Crystal  Symmetry  System  Theory  Isotropic Poisson ratio (VRH)  Polycrystalline longitudinal elastic wave velocity vl [km/s]  Polycrystalline transverse sound velocity [km/s]  Debye temperature from elastic wave velocities [K]  experimental value
rock-salt LaSe  Fm-3m  -  DFT-PBEsol  0.303  4.349  2.313  255.8  Debye temperature = 231 K (calorimetric, low-temperature specific heat)
B1 CsCl  -  -  PET-OMAD-S (machine-learned potential)  0.304  2.612  1.385  133.8  CsCl (CsCl structure, Pm-3m): longitudinal speed of sound = 2.839 km/s (polycrystal, derived from elastic constants and density, VRH average), transverse speed of sound = 1.585 km/s (polycrystal, derived from elastic constants and density, VRH average); CsCl (CsCl type, Pm-3m): Poisson's ratio = 0.265 (286 K, Hill average from single-crystal constants, ultrasonic pulse); CsCl (Pm-3m): Debye temperature = 175 K
rock-salt MgSe  -  pressurized to 4.5 GPa  DFT-PBEsol  0.240  5.820  3.405  421.0  -
zinc-blende ZnO  -  -  DFT-PBEsol  0.377  5.867  2.609  384.5  ZnO (P63mc): Poisson's ratio = 0.36 (polycrystal, 298 K), longitudinal speed of sound = 6.37 km/s (303 K), transverse speed of sound = 2.72 km/s; ZnO (wurtzite, P63mc): Debye temperature = 416 K (extrapolated to 0 K)
NaH  Fm-3m  at 6 GPa  DFT-PBEsol  0.236  6.926  4.070  594.8  -
AlAs  -  (110) biaxial strain, ε = -2.4%  DFT-PBEsol  0.287  5.923  3.235  382.7  unstrained AlAs (F-43m): longitudinal speed of sound = 5.7 km/s (approximate, derived from GaAs/AlAs superlattice line frequencies with elastic model, along growth axis, Raman folded acoustic phonons); unstrained AlAs (cubic, F-43m): Debye temperature = 417 K (300 K); unstrained AlAs (zincblende, F-43m): Poisson's ratio = 0.3
CaF2  Fm-3m  pressurized to 16 GPa  DFT-PBE  0.345  7.705  3.744  545.8  CaF2 (Fm-3m) at ambient pressure: longitudinal speed of sound = 6.679 km/s (295.5 K, Hill average of single-crystal constants), transverse speed of sound = 3760 m/s, or 3.76 km/s, Debye temperature = 508 K (calorimetric, low-temperature heat capacity); CaF2 (cubic, Fm-3m) at ambient pressure: Poisson's ratio = 0.29 (polycrystal, 293 K)
VWN2  Imm2  -  DFT-PBEsol  0.233  7.806  4.606  724.3  -
antifluorite Li2S  Fm-3m  -  DFT-PBEsol  0.188  7.205  4.468  593.9  -
LiGaGe  F-43m  -  DFT-PBEsol  0.180  4.927  3.077  389.2  -
NbMo  Pm-3m  -  optB88-vdW  0.336  5.917  2.939  383.6  Nb0.5Mo0.5 (alloy, bcc, Im-3m): Debye temperature = 380 K (calorimetric)
fcc Ca  Fm-3m  -  DFT-PBEsol  0.300  4.208  2.250  217.7  Poisson's ratio = 0.31 (fcc, polycrystal), longitudinal speed of sound = 4180 m/s (fcc (A1), 348 K), transverse speed of sound = 2.49 km/s, Debye temperature = 230 K (fcc, low-temperature value)